First-principles data

## Ga3Al2As4Bi in R3m
GGA-PBE results
bulk modulus: 56 GPa

## NbRu in P6̄m2
GGA-PBEsol results
density: 10.50 g/cm³
mean distance to the nearest neighbour: 2.738 Å
lattice constant a: 2.843 Å
lattice constant c: 4.384 Å
mean distance from the Nb site to its 12 nearest neighbours: 2.790 Å

## ZrMn₂ in Fd3̄m
r²SCAN results
formation energy: 0.0 eV per atom
experiment: ZrMn2 (P63/mmc): formation enthalpy -66.6 kJ/mol (high-temperature drop calorimetry)

## InTe in R3m
PBE+D3(BJ) results
volume: 35 Å³ per atom
experiment: InTe (Fm-3m): volume 29.22 Å³/atom (diffraction)